First-principles data

We ran r2SCAN meta-GGA on Na₂Hg₃PbBi₄ (space group P4/mmm) and found that its density is 9.74 g/cm³, its energy above competing phases is 101 meV/atom, its cohesive energy is 1.62 eV/atom and its states at Fermi level is 0.37 per eV per atom.

We ran r2SCAN meta-GGA on lutetium monotelluride (space group P6₃/mmc) and found that its net moment is 0.00 μB/atom.

When RbBa3As2H (space group Imm2) is calculated with r2SCAN meta-GGA, the energy of formation is -0.98 eV/atom.

When SrPt₂Zn₂ (space group I4/mmm) is calculated with r2SCAN meta-GGA, the phonon-limited resistivity at 300 K along the best direction in r2SCAN is 11.67 μΩ cm, the ratio of the highest to the lowest resistivity by direction in r2SCAN is 1.07, the phonon-limited resistivity at 77 K by Ziman's formula in r2SCAN is 2.46 μΩ cm, the rise of the phonon-limited resistivity with temperature at 300 K in r2SCAN is 0.347 % per K, the Drude lifetime of the electrons at 300 K is 16.3 fs and the plasma energy in r2SCAN is 4.97 eV.

We ran isotropic Eliashberg theory in PBEsol on NbGeSb (space group P4/nmm) and found that its superconducting temperature by isotropic Eliashberg theory is 0.0 K.

We ran r²SCAN+rVV10 on germanium oxide (space group I-42d) and found that its density is 3.74 g/cm³, its energy above competing phases is 133 meV/atom and its cohesive energy is 5.02 eV/atom. Measurements on GeO2 (phase not stated) find a cohesive energy of 5.01 eV per atom (heats of formation). Measurements on GeO2 (α, tetragonal, P42/mnm) find a density of 6.239 g/cm³ (293 K).

We ran DD-r²SCANH with spin-orbit coupling on BaTa₂V₂O₁₁ (space group Cm) and found that its calculated band gap is 5.08 eV. In the lab, BaTa2V2O11 (R-3m) shows a band gap of 2.36 eV (powder, UV-vis diffuse reflectance).

When HgAl₂S₄ (space group Fd-3m) is calculated with r2SCAN meta-GGA, the net moment is 0.00 μB/atom.

We ran HSE06 hybrid DFT on Li3AuTe2 (space group Ibam) and found that its net moment is 0.00 μB/atom.

When CsSbF6 (space group R-3) is calculated with r2SCAN meta-GGA, the energy of formation is -2.80 eV/atom.

When butter of antimony (space group P6₃/m) is calculated with r²SCAN+rVV10, the calculated band gap is 2.85 eV.

We ran GGA-PBEsol on Zr₃InB (space group Pm-3m) and found that its phonon-limited resistivity at 300 K along the best direction is 68.01 μΩ cm, its ratio of the highest to the lowest resistivity by direction is 1.00, its phonon-limited resistivity at 77 K by Ziman's formula is 12.93 μΩ cm, its rise of the phonon-limited resistivity with temperature at 300 K is 0.36 % per K, its Drude lifetime of the electrons at 300 K is 6.5 fs and its plasma energy in PBEsol is 3.33 eV.